monoclinic potassium trithiotellurite (Cc) by r2SCAN => volume per atom 31.6 Å3/atom; vs observed: K2TeS3 (P21/c): volume 31.75 Å³/atom (293 K, diffraction)
PtB (I4/mmm) by HSE06 => volume per atom 13.5 Å3/atom; vs observed: PtB (P63/mmc): volume 9.91 Å³/atom (diffraction)